Within TASK, a (100) film of MgCdZn$_4$O$_6$ (about 13 Å thick ({001} on the underlying tetragonal axes), with Sn for the outermost Zn) is found to have a computed smallest direct gap of 2.904 eV. Within HSE, a (110) film of CdSnSb$_2$ (about 14 Å thick, with P for the outermost Sb) is found to have a computed smallest direct gap of 0.997 eV. Within HSE06+D3, Sb$_2$SeTe$_2$ (space group P2$_1$/m) is found to have a computed smallest direct gap of 0.596 eV. As measured, Sb2SeTe2 (alloy, R-3m) has a band gap of 0.42 eV (98 K, FTIR). Within HSE, the (010) surface plane of CsRb$_2$LaF$_6$ (space group C2/m) (7.0 Å film) is found to have a computed smallest direct gap of 6.833 eV. Within r²SCAN, the (11-20) surface of Cs2Y2S3Te (space group P3m1) (6.2 Å film) is found to have a computed smallest direct gap of 1.860 eV. half-Heusler LiGaSi was studied in HSE, where its computed smallest direct gap equals 2.185 eV. Within HSE06+D3(BJ), a sheet of Sb$_2$S$_3$ (antimony(III) sulfide) (space group P2$_1$/m) (2 layers) is found to have a computed smallest direct gap of 1.567 eV and a hole mass (harmonic mean over directions) of 0.235 m_e. In experiments on bulk Sb2S3 (Pnma), the smallest direct gap is 1.72 eV (single crystal, direct, optical absorption). Within r²SCAN, the (110) surface plane of CsBr$_2$ (space group I4/mmm) (3.4 Å film) is found to have a computed smallest direct gap of 2.497 eV. KGeNO (space group Pca21) was studied in HSE, where its computed smallest direct gap equals 4.469 eV. Within HSE, the (11$\bar{2}$0) surface plane of In$_2$Ga$_3$PSb$_4$ (space group R3m) (4.3 Å film) is found to have a computed smallest direct gap of 1.966 eV. Within HSE, the (010) surface plane of Hg$_2$ZnS$_3$ (space group Cmc2$_1$) (3.5 Å film) is found to have a computed smallest direct gap of 2.307 eV. Sc$_2$Bi$_2$Sb$_2$Te$_9$ (space group Cm) was studied in HSE06+D3(BJ), where its computed smallest direct gap equals 1.163 eV.